Calculated properties

Task: estimate the PBEsol result for Ga3AlAs4 (P-4m2) (+1% biaxial strain in the (001) plane).
Answer: strain component in the direction normal to (001) -0.970 %

Task: estimate the PET-MAD-S 1.6 (machine-learned potential) result for In2Ga3As5 (R3m) (+3% biaxial strain in the (0001) plane).
Answer: strain energy 16.58 meV per atom and mean in-plane normal stress in the tension-positive convention 3.451 GPa

Measurements on Ru (P63/mmc) find a shear modulus of 191.1 GPa (single crystal, Hill average of measured single-crystal constants) and a Young's modulus of 414 GPa (static).
Q: What does PBE give for Ru (Fm-3m)?
A: The electronic density of states near the Fermi level (within about 0.2 eV) is 1.130 states/eV per atom, the mean Fermi velocity ⟨vF⟩ is 6.588 10⁵ m/s, the modulus of rigidity (Hill average) is 182.3 GPa, the VRH-averaged elastic modulus E is 457.4 GPa, the stiffness matrix element C11 is 467.9 GPa and the stiffness matrix element C12 is 232.0 GPa.

Q: What does PW91 give for TiSiO4 (Cmmm)?
A: The cell volume per atom is 9.4 A^3/atom.

Task: estimate the PBE result for cotunnite-type BaI2 (uniaxial [100] strain of +2.25%) (remark: without LO-TO splitting).
Answer: highest phonon wavenumber at q = 0 (without LO–TO splitting) 98 cm^-1

Q: What does PBE give for HfNbO4 (P-4m2) (remark: without LO-TO splitting)?
A: The highest phonon wavenumber at q = 0 (without LO–TO splitting) is 644 cm^-1.

Task: estimate the MACE-MPA-0 (machine-learned potential) result for VC (P-6m2).
Answer: lowest optical-branch frequency at the BZ center (negative for an imaginary mode) 472.7 cm^-1

When CdS (hexagonal, P63mc) is measured, the density is 4.826 g/cm³ (single crystal, 298 K).
Task: estimate the r²SCAN result for CdS (P63mc).
Answer: crystallographic density Dx 4.724 g/cm³, average nearest-neighbour interatomic distance 2.545 Å, lattice parameter a 4.160 Å, unit-cell edge length c 13.55 Å and ⟨d⟩ from the Cd site to its 4 NNs 2.546 Å

Task: estimate the LDA result for Mg3V2As3 (R32) (remark: doubtful: it includes the strain energy of another functional's geometry).
Answer: enthalpy of formation -0.03 eV/atom

Q: What does PBEsol give for Sn2ScTaO6 (Fm-3m) (pressure: 10 GPa)?
A: The calculated direct gap Eg,dir is 1.724 eV.

Q: What does PBEsol give for Pb4SnSe5 (I4/mmm) ((001)-plane biaxial strain: -1.2%)?
A: The cell volume per atom is 27.4 A^3/atom.

Measurements on CuGaSe2 (I-42d) find a = 5.618, c = 11.01 Å (chalcopyrite, 298 K) and a density of 5.45 g/cm³ (chalcopyrite).
Task: estimate the PBEsol result for chalcopyrite CuGaSe2.
Answer: lattice parameter a 5.575 Å, unit-cell edge length c 11.08 Å, crystallographic density Dx 5.617 g/cm³, average nearest-neighbour interatomic distance 2.397 Å, shortest Ga–X distance (X in the first shell) 2.434 Å and longest Ga–X distance (X = first-shell neighbor) 2.434 Å

Experiment gives SnO2 (phase not stated) a density of 6950 kg/m³ (tetragonal).
Q: What does PBE give for SnO2 (C2/c)?
A: The crystallographic density Dx is 4.962 g/cm³, the average nearest-neighbour interatomic distance is 1.978 Å, the lattice parameter a is 10.01 Å, the b lattice parameter is 5.585 Å, the unit-cell edge length c is 7.411 Å and the angle between the a and c axes of the conventional cell is 103.2 °.

In experiments on Si3N4 (amorphous), the electron mass is 0.5 m_e (film, approximate value).
Task: estimate the GFN1-xTB (tight binding) result for α-Si3N4 (P31c).
Answer: electron effective mass 0.88 m0

Task: estimate the PBE result for Mn2OSe (R-3m) (at 10 GPa).
Answer: electronic density of states near the Fermi level (within about 0.2 eV) 0.499 states/eV per atom, mean Fermi velocity ⟨vF⟩ 3.285 10⁵ m/s, DOS spin polarization near EF -28.32 % and maximum local spin moment 3.479 μB

Q: What does PBEsol give for MnPtNi6 (Fm-3m) (remark: doubtful)?
A: The DOS spin polarization near EF is -46.39 %.